Simulation summary

Task: estimate the DFT-r2SCAN result for Lu3Al5O12 (Ia-3d).
Answer: B0 194 GPa
When Lu3Al5O12 (Ia-3d) is measured, the bulk modulus is 189 GPa (single crystal, from single-crystal elastic constants).

Q: What does DFT-r2SCAN give for PdAl2Se3 (Cc)?
A: The B0 is 44 GPa.

Q: What does DFT-r2SCAN give for CuMgSi2O6 (P21/c)?
A: The B0 is 103 GPa.

Task: estimate the DFT-r2SCAN result for Rb3W2O8 (P-1).
Answer: B0 30 GPa

Task: estimate the DFT-r2SCAN result for trigonal Gd2RuO6 (P-3).
Answer: B0 141 GPa

Q: What does DFT-r2SCAN give for orthorhombic Sr20Ge11 (Amm2)?
A: The B0 is 31 GPa.

Q: What does DFT-r2SCAN give for PtGe3O8 (P-421m)?
A: The B0 is 256 GPa.

Q: What does r²SCAN+rVV10 give for tetragonal CdZnBe2Te4 (I-4)?
A: The B0 is 53 GPa.